With DFT-PBEsol, we obtain for B19 MoIr (ε_biax = +2% in the (001) plane, all other strains zero) (remark: doubtful: differences from other cells or methods may come from unequal k-meshes, smearings or other settings; without LO-TO splitting) a highest-frequency Γ mode without LO–TO splitting of 213 1/cm.
Calculations on cubic Nb3CrC4 (Pm-3m) (+1% equibiaxial strain in (001)) with DFT-PBEsol yield a magnetic moment per atom of 0.26 μ_B/atom.
Calculations on CuNbGe (I4/mmm) with DFT (r2SCAN) yield a mean density of states in a window of roughly ±0.2 eV centred on EF of 0.235 states/eV per atom, a direction-averaged ρλ of 26.57 10⁻¹⁶ Ω m² and an ab-plane ρ × λ of 22.87 10⁻¹⁶ Ω m².
Calculations on MnPt2Ga (P4/mmm) with r2SCAN-L (remark: not the ground state; doubtful: it includes the strain energy of another functional's geometry) yield an E_f of -0.55 eV/atom.
Calculations on monoclinic Hg3Zn3Se2S2Te2 (Cm) with Stillinger-Weber (force field) yield a shear sound speed (polycrystalline) of 1.918 km/s and a Debye temperature derived from elastic moduli of 215.6 K.
With rev-vdW-DF2, we obtain for cubic Ir2ZnGe (Fm-3m) (remark: without LO-TO splitting) a highest-frequency Γ mode without LO–TO splitting of 209 1/cm.
With DFT (r2SCAN), we obtain for orthorhombic HfV5 (Cmmm) (keeping the NbV5 lattice) a mean density of states in a window of roughly ±0.2 eV centred on EF of 1.594 states/eV per atom, an intraband plasma frequency ωp (isotropic average) of 5.413 eV and a direction-averaged ρλ of 5.633 10⁻¹⁶ Ω m².
Calculations on tetragonal HfTaAg (P4/nmm) with PET-OMAD-S (machine-learned potential) yield an atomic volume of 18.4 Å^3/atom.
With DFT-PBEsol, we obtain for monoclinic Al2In2PAs3 (C2/m) (+3.6% equibiaxial strain in (001)) an atomic volume of 20.6 Å^3/atom.
Calculations on hexagonal Co6ZnGaSi4 (P6/mmm) with AM05 (remark: doubtful: it includes the strain energy of another functional's geometry) yield an E_f of -0.45 eV/atom.
Calculations on monoclinic Ba4SbICl4 (Cm) with hybrid DFT (HSE06) (remark: doubtful) yield a hole eff. mass (directional harmonic avg.) of 1.629 m₀.
Calculations on triclinic Al2Te2BrI (P1) with HSE06+D3(BJ) yield an ω_max(Γ) of the simulation cell of 449.3 1/cm.
Calculations on RbYIn2F6 (R3) (at 6 GPa) with PET-OMat-S (machine-learned potential) (remark: without LO-TO splitting) yield a highest-frequency Γ mode without LO–TO splitting of 465 1/cm.
Calculations on tetragonal BaScSi (P4/nmm) with hybrid DFT (HSE06) yield an E_f of -0.53 eV/atom.
With PBEsol+DMFT, we obtain for rhombohedral Sr2Rh3Al (R-3m) a maximum long-time d-shell magnetic moment in the paramagnetic phase of 0.050 μB, a largest instantaneous d-electron local moment of 1.075 μB and a quasiparticle mass enhancement of 1.131.
Calculations on tetragonal BaTiN2 (I-42d) with r2SCAN+D3(BJ) yield an electron effective mass m* of 1.56 m₀.
Calculations on orthorhombic CsRbSbF5 (Amm2) with BEEF-vdW (remark: doubtful: it includes the strain energy of another functional's geometry) yield an E_f of -2.76 eV/atom.
With SCAN+rVV10, we obtain for monoclinic TlAuI2 (C2/m) (+1% axial strain in the [001] direction) an atomic volume of 40.1 Å^3/atom.
Calculations on rhombohedral germanium carbide (R3m) (keeping the SiC lattice) with DFT (r2SCAN) yield a lowest zone-center optical phonon frequency (negative if imaginary) of 81.88 1/cm, an ε∞ (isotropic average) of 6.902, a long-wavelength index of refraction (isotropic average) of 2.627 and a ne − no of 0.026.
Calculations on trigonal CaMg2Sb2 (P-3m1) with DFT-PBEsol yield a shear modulus (VRH average) of 27.46 GPa, a Young's modulus (Voigt–Reuss–Hill average) of 67.84 GPa, an elastic stiffness c11 of 82.84 GPa, an elastic stiffness c12 of 29.68 GPa and an elastic stiffness c13 of 23.23 GPa.
Calculations on rhombohedral ordered Sn0.4Ge0.6 (R3m) with hybrid DFT (HSE06) yield a calculated band-gap energy of 0.00 eV.
With PBEsol+D3, we obtain for tetragonal ordered ZnS0.25Te0.75 (I-42m) an electron effective mass m* of 0.11 m₀.
Calculations on hexagonal CaSiTeO6 (P-6c2) (+1.5% axial strain in the [0001] direction) with DFT-PBEsol yield an E_strain of 1.214 meV atom⁻¹ and a longitudinal stress in uniaxial tension (+) or compression (−) of 2.155 GPa.
When unstrained CdSe (P63mc) is measured, the volume is 28.05 Å³/atom (diffraction). Calculations on cubic cadmium selenide (F-43m) (-2% equibiaxial strain in (110)) with r2SCAN-L yield an atomic volume of 28.7 Å^3/atom.
Calculations on trigonal TiTa2Mo6 (P-31m) with MS1 yield an atomic volume of 16.0 Å^3/atom.
With DFT-PBEsol, we obtain for K4SnPbSe2Te2 (Pm) an atomic volume of 39.2 Å^3/atom.
With MACE-MPA-0 (machine-learned potential), we obtain for cubic CsYRuH6 (F-43m) (remark: without LO-TO splitting) a highest-frequency Γ mode without LO–TO splitting of 1740 1/cm.
Calculations on orthorhombic Ti3Ge2Si4 (C222) with DFT-PBEsol yield a mean density of states in a window of roughly ±0.2 eV centred on EF of 0.426 states/eV per atom, a shear modulus (VRH average) of 116.4 GPa, a Young's modulus (Voigt–Reuss–Hill average) of 275.5 GPa, a Poisson's ratio (Hill) of 0.183, a longitudinal sound speed in the polycrystalline material of 7.634 km/s and a shear sound speed (polycrystalline) of 4.753 km/s.
With DFT-PBEsol, we obtain for tetragonal HfTiNbPd (P4mm) a mean density of states in a window of roughly ±0.2 eV centred on EF of 0.804 states/eV per atom, an average vF of 3.900 10⁵ m/s, a shear modulus (VRH average) of 53.93 GPa, a Young's modulus (Voigt–Reuss–Hill average) of 144.9 GPa, an elastic stiffness c11 of 202.8 GPa and an elastic stiffness c12 of 147.3 GPa.
With DFT (r2SCAN), we obtain for Au4ZnGe2 (P4/mmm) (on the lattice of Rh4ZnGe2) a mean density of states in a window of roughly ±0.2 eV centred on EF of 0.257 states/eV per atom.
Calculations on MgAg2GeS4 (I-42m) with B3PW91 yield a calculated smallest direct gap of 2.322 eV.
Calculations on NaLiCuPS4 (I-4) (-0.8% biaxial strain in the (001) plane) with DFT-PBEsol yield an E_strain of 0.309 meV atom⁻¹ and an average of the two in-plane principal stresses (tension taken as positive) of -0.326 GPa.